{"compound": "tetragonal CeC2", "space_group": "I4/mmm", "method": "DFT-r2SCAN", "spin moment of Ce [μB]": 0.73, "observed": "ordered moment = 1.74 μB (tetragonal, for Ce, 4.2 K)"}
{"compound": "B2 CoZr", "method": "r²SCAN+D3", "formation energy [eV per atom]": -0.32, "observed": "formation enthalpy = -71.6 kJ/mol (298 K, direct synthesis calorimetry)"}
{"compound": "L21 InTiNi₂", "method": "PBE+D3", "volume [Å³ per atom]": 13.8}
{"compound": "InPS4", "space_group": "I-4", "system": "on the r2SCAN structure", "method": "QSGW", "calculated least direct gap [eV]": 4.73, "observed": "band gap = 3.44 eV"}